Computed values

1. trigonal CaZn$_2$N$_2$ [P$\bar{3}$m1]: vdW-DF-cx lattice constant a 3.431 Å, c-axis length 5.949 Å; vs experiment: a = 3.464, c = 6.01 Å (powder X-ray diffraction)
2. NaOsO3 [Pnma]: r2SCAN spin moment per Os atom 1.04 Bohr magnetons; vs experiment: ordered moment = 1 μB (perovskite, for Os)
3. C15b ZrNi$_5$: BLYP formation enthalpy -0.35 eV/atom; vs experiment: formation enthalpy = -209.9 kJ/mol (powder, calorimetry)
4. Cs2CdSn3Se8 [P212121]: r²SCAN+D3 calculated direct gap E$_g$^dir 1.59 eV; vs experiment: band gap = 2.16 eV (orthorhombic)
5. zincochromite (ZnCr$_2$O$_4$): revTPSS bulk modulus 191 GPa; vs experiment: bulk modulus = 183.1 GPa (spinel)
6. trigonal Bi$_4$GeTe$_7$ [P$\bar{3}$m1]: r²SCAN, corrected for spin-orbit coupling calculated direct gap E$_g$^dir 0.06 eV; vs experiment: band gap = 0.22 eV (0 K, intrinsic conductivity against temperature)
7. Y3Fe5O12 [Ia-3d]: r2SCAN crystal cohesive energy 6.04 eV/atom
8. orthorhombic GdScO$_3$, structure from r2SCAN relaxation: r²SCAN0 calculated E$_g$ 7.37 eV
9. perovskite KCoF$_3$ [Pm$\bar{3}$m]: optB86b-vdW formation enthalpy -2.32 eV/atom
10. magnetoplumbite-type BaFe$_{12}$O$_{19}$: rVV10 lattice constant a 5.727 Å, c-axis length 22.592 Å; vs experiment: a = 5.89, c = 23.2 Å (magnetoplumbite)
11. D024 TiNi$_3$: BEEF-vdW formation enthalpy -0.47 eV/atom; vs experiment: formation enthalpy = -140.16 kJ/mol (298 K)
12. hexagonal Mo$_5$Ge$_3$ [P6$_3$/mcm]: SCAN magnetic moment 0.07 μB/atom